Simulation summary

Be₂F₃H (C2) was studied in PBEsol, where its volume equals 11.9 Å³ per atom.
FeLu₂O₆Zn (R3̄) was studied in r2SCAN (remark: doubtful), where its volume equals 11.1 Å³ per atom.
Within PET-OMat-S (machine-learned potential), MoO₈PbSrW (I4̄) is found to have a volume of 15.5 Å³ per atom.
Within r2SCAN, InAl4SbAs4 (R3m) is found to have a volume of 25.2 Å³ per atom.
Within PET-MAD-S 1.6+D3(BJ) (machine-learned potential), ClLaSe (Pnma) is found to have a volume of 24.9 Å³ per atom.
AuS₂Sc (P3m1) was studied in HSE06, where its volume equals 20.7 Å³ per atom.
Within TPSS, ZrRh2Li (P4/mmm) is found to have a volume of 15.0 Å³ per atom.
ClIMgO₂PbSr (Cm) was studied in r2SCAN, where its volume equals 23.5 Å³ per atom.
HgSeTe₂Zn₂ (Imm2) (uniaxial [010] strain of +0.5%) was studied in BEEF-vdW, where its volume equals 30.7 Å³ per atom.
Pd₃PtSi₄Zn₂ (C2) was studied in r2SCAN, where its volume equals 16.0 Å³ per atom.
BPt₂ (P6₃/mmc) was studied in SevenNet-0 (machine-learned potential) (remark: doubtful: it relaxed to a cell whose proportions differ from the given one's by over 8%), where its volume equals 13.0 Å³ per atom.
Within PBEsol, As₂Fr₄Zn (R3̄m) is found to have a volume of 45.4 Å³ per atom.
Within LDA, Al₄N₃P (Pm) is found to have a volume of 12.2 Å³ per atom.
Within r2SCAN, W2Co3Al (Cmmm) is found to have a volume of 12.4 Å³ per atom.
FeLiO₂ (P2/c) was studied in HSE06, where its volume equals 9.0 Å³ per atom.
Within PET-MAD-S 1.6 (machine-learned potential), Al₃As₂Sb (P3m1) ((0001) in-plane biaxial strain of +1%) is found to have a volume of 25.4 Å³ per atom.
In2GaP3 (I-4m2) (-2.25% biaxial strain in the (001) plane) was studied in PET-OMAD-S (machine-learned potential), where its volume equals 23.1 Å³ per atom.
HfMoN₃Nb (P312) was studied in optB86b-vdW, where its volume equals 10.9 Å³ per atom.
Within PBEsol, As₂HfPdSr (I4̄m2) is found to have a volume of 22.0 Å³ per atom.
Mn₃Nb₂Si (R3̄m) was studied in BLYP, where its volume equals 14.0 Å³ per atom.
Al₃Co₅ (Im3̄m) was studied in HSE06, where its volume equals 12.0 Å³ per atom.
Within rigid-ion Morse (force field), SnO2 (Ibam) is found to have a volume of 17.4 Å³ per atom. In the lab, SnO2 (P42/mnm) shows a volume of 11.91 Å³/atom (diffraction).
O₂STi₂ (C2) was studied in PBEsol, where its volume equals 12.5 Å³ per atom.
Within MS0, SSeSr₂ (R3̄m) is found to have a volume of 29.5 Å³ per atom.
GaInN₂ (R3m) ((0001) in-plane biaxial strain of +2%) was studied in GFN1-xTB (tight binding), where its volume equals 15.3 Å³ per atom.
Within PBEsol, PdAuIn2 (P4/mmm) (at 10 GPa) is found to have a volume of 17.1 Å³ per atom.
Within rigid-ion Morse (force field), BaCu₂O₂ (I4₁/amd) (remark: doubtful: it relaxed to a cell whose proportions differ from the given one's by over 8%) is found to have a volume of 16.0 Å³ per atom. As measured, it has a volume of 16.48 Å³/atom (diffraction).
Within PBEsol, Ba₃NbS₉SrTa (P3m1) is found to have a volume of 26.5 Å³ per atom.
F₂H₄P₂Sn (C2/m) ((001) in-plane biaxial strain of -2%) was studied in LDA, where its volume equals 13.1 Å³ per atom.
IrLaZn (P6̄m2) (uniaxial [11̄00] strain of +2.4%) was studied in r2SCAN+SOC, where its volume equals 22.0 Å³ per atom.
Within PET-OMAD-S (machine-learned potential), Cu₂LiSi (Fm3̄m) (P = 10 GPa) is found to have a volume of 10.6 Å³ per atom. In the lab, Cu2LiSi (Fm-3m) at ambient pressure shows a volume of 12.04 Å³/atom (diffraction).
Within PET-OMAD-S (machine-learned potential), TaVNi6 (Cmmm) (+3% uniaxial strain along [100]) is found to have a volume of 11.5 Å³ per atom.